Within PBE, the lead ruthenium niobium oxide Pb2RuNbO6 in P4/mmm, tetragonal (+1% biaxial strain parallel to (001)) is found to have a V/N of 13.4 Å³ per atom. Within PBE, CoO in P42/mmc is found to have a V/N of 9.7 Å³ per atom. Experiment gives CoO (Fm-3m) a volume of 9.71 Å³/atom (diffraction). the vanadium tin sulfide VSnS4 in P2/m, monoclinic (-0.75% biaxial strain parallel to (100)) was studied in PBE+D3(BJ) (remark: not the ground state), where its V/N equals 19.3 Å³ per atom. BSbO4 in P6_422, hexagonal was studied in revTPSS, where its V/N equals 14.8 Å³ per atom.